r2SCAN+D3(BJ) predicts that a 2D form of AlCl3 in C2/m (1 layer thick) has an energy of cleavage of 0.19 J/m^2.
GGA-PBE gives the (11-20) face of tantalum indium selenide (TaInSe$_{2}$) in #187 (5.1 Å thick layer) (remark: doubtful: it includes the strain energy of another functional's geometry) a surface energy σ of 0.79 J/m^2.
revPBE+D3 gives a 2D form of ordered Sb$_{2}$S$_{1.5}$Se$_{1.5}$ in #26 (2 monolayers) a calculated lowest direct bandgap of 1.059 eV. As measured, Sb2S1.5Se1.5 (alloy, Pnma) has a band gap of 1.33 eV (nanostructure, optical absorption).
HSE03 gives a neutral Se-on-S antisite (site 2 of 3) in a sheet of Hf2ZrSeS5 (36-atom cell) a calculated widest band gap in the vicinity of the Fermi level of 1.494 eV and a calculated gap between the highest occupied and lowest unoccupied levels of 1.494 eV.
GGA-PBE gives V$_{\mathrm{Mg}}^{0}$ (site 2 of 3) in ordered MgS$_{0.8}$Te$_{0.2}$ in #166 (30-atom cell, μ$_{i}$ = μ$_{i}$(pure element)) (remark: doubtful: it includes the strain energy of another functional's geometry) an E$_{f}$ of 2.70 eV.
GGA-PBEsol gives PbHfO3 in Pnma a V/N of 13.6 A^3/atom. Measurements on PbHfO3 (Pbam) find a volume of 14.12 Å³/atom (diffraction).
HSE06@PBE gives ordered MgI$_{1.25}$Br$_{0.75}$ in #8 a calculated lowest direct bandgap of 4.629 eV.
PET-MAD-S 1.6 (machine-learned potential) predicts that Sb$_{\mathrm{Ge}}$ (site 2 of 6) in ordered Ge$_{0.6}$Si$_{0.4}$ in #1 (site fraction 1/18) has a ΔE$_{sub}$ of 0.72 eV.
HSEsol predicts that a CuYOS(11-20) slab in #160 (7.6 Å thick layer) has a calculated lowest direct bandgap of 2.966 eV.
optB88-vdW predicts that a Cd$_{3}$SSe$_{2}$(10-10) slab in #164 (13.6 Å thick layer) (remark: doubtful: it includes the strain energy of another functional's geometry) has a surface energy σ of 0.77 J/m^2.
revPBE+D3(BJ) predicts that an ordered CuIn$_{0.5}$Ga$_{0.5}$O$_{2}$(10-10) slab in #164 (5.4 Å thick layer) has a calculated band-gap energy of 0.55 eV.
r²SCAN gives the (0001) face of strontium chromium nitride (Sr$_{3}$CrN$_{3}$) in #176 (5.2 Å thick layer) an IP of 2.28 eV.
GGA-PBE gives ordered Ga$_{0.25}$Al$_{0.75}$N in #26 a calculated widest band gap in the vicinity of the Fermi level of 3.394 eV and a calculated gap between the highest occupied and lowest unoccupied levels of 3.394 eV. When Ga0.25Al0.75N (alloy, wurtzite, P63mc) is measured, the band gap is 5.25 eV (film, 300 K, deep-UV photoluminescence).
DFT-LDA gives P$_{\mathrm{S}}$ (next to 3 Ta) in TaMoS$_{2}$Se$_{2}$ in #156 (site fraction 1/8) an average DOS within approximately ±0.4 eV of the Fermi level of 0.365 states/eV per atom.
PET-OMAD-S (machine-learned potential) predicts that WGeSi in #107 has a Voigt–Reuss–Hill shear modulus of 152.8 GPa, a Hill Young's modulus E$_{H}$ of 365.1 GPa, an elastic constant C$_{11}$ of 362.7 GPa, an elastic constant C$_{12}$ of 119.4 GPa, an elastic constant C$_{13}$ of 96.08 GPa and an elastic constant C$_{33}$ of 451.7 GPa.
r²SCAN gives RuRh$_{2}$Co$_{3}$ intermetallic in #156 an average DOS within approximately ±0.4 eV of the Fermi level of 1.064 states/eV per atom, a spin polarization ratio near the Fermi energy of -23.64 % and a maximum local spin moment of 2.015 μ_B.
PBE+D3(BJ) gives Al substituting for Pb in TiPb2S6 in P-3m1 (1 in 8) (remark: doubtful: the moment doesn't fit the electron count, so bands are partly filled on this k-mesh) a net spin magnetization integrated over the cell of 0.504 μ_B and a maximum local spin moment of 0.018 μ_B.
GGA-PBEsol gives an ordered Si$_{0.5}$Ge$_{0.5}$(11-20) slab in #156 (hydrogen-terminated film, 5.9 Å thick) an electron affinity χ of 3.27 eV.
GGA-PBE gives the (010) face of tantalum oxide (Ta$_{2}$O$_{5}$) in #65 (19.7 Å thick layer) an IP of 5.61 eV.
GGA-PBEsol predicts that Pb6SSe2Te3 in C2/m has a shortest nearest-neighbor distance of 2.987 Å.
non-SCC DFTB+LJ (tight binding) gives a sheet of BN in Fmm2 (1 layer) a calculated band-gap energy of 3.94 eV. Experiment gives BN (hexagonal, P63/mmc) a band gap of 5.9 eV (monolayer, 298 K, approximate value).
HSEsol gives a 2D form of Si$_{3}$H in #164 (2 monolayers) a calculated lowest direct bandgap of 2.064 eV.
DFT-LDA predicts that HfSnGe$_{2}$O$_{8}$ in #10 has a conduction-band effective mass of 0.25 m_e.
GGA-PBE gives silver bismuth sulfide (AgBiS$_{2}$) in #166 a calculated band-gap energy of 0.49 eV. In the lab, AgBiS2 (alloy, Fm-3m) shows a band gap of 0.79 eV (photothermal deflection spectroscopy).
GGA-PBE gives a rutile HfO$_{2}$(100) slab in #136 (12.0 Å thick layer) a calculated lowest direct bandgap of 4.066 eV. Experiment gives bulk HfO2 (monoclinic, P21/c) a smallest direct gap of 5.61 eV (powder, 300 K, diffuse reflectance).
PBE+D3(BJ) predicts that a 2D form of ordered InSe$_{0.5}$S$_{0.5}$ in #8 (1 layer thick) has a formation energy per atom of -0.48 eV atom⁻¹.
revTPSS gives a Pb-on-Li substitution in layered CoLiO2 in R-3m (site fraction 1/7) a net spin magnetization integrated over the cell of 1 μ_B and a maximum local spin moment of 0.165 μ_B.
GGA-PBEsol gives BeLa$_{3}$PS$_{4}$ in #215 a unit-cell parameter a of 6.074 Å.
GGA-PBE predicts that niobium tungsten carbide (Nb$_{3}$W$_{3}$C$_{5}$) in #8 has an average DOS within approximately ±0.4 eV of the Fermi level of 0.410 states/eV per atom.
PW91 gives the (101) surface of KFe2As2 in I4/mmm (3.6 Å film) an average DOS within approximately ±0.2 eV of the Fermi level of 0.657 states/eV per atom, a spin polarization ratio near the Fermi energy of -67.26 % and a maximum local spin moment of 2.101 μ_B.
r²SCAN gives As substituting for Ge (site 4 of 6) in SnSiGe2 in Pmm2 (8.33% As) a unit-cell parameter a of 4.145 Å, a lattice parameter b of 4.172 Å, a c of 17.47 Å, an average bond length at the dopant site (4 nearest neighbors) of 2.524 Å and a lattice volume change on a per-atom basis of 0.955 %.
rev-vdW-DF2 predicts that V$_{\mathrm{Se}}^{0}$ in ordered W$_{0.5}$Mo$_{0.5}$SSe in #187 (periodic cell with 24 atoms) has a mean outward displacement of first-shell atoms from the defect site of -0.051 Å and a greatest distance moved by any host atom of 0.064 Å.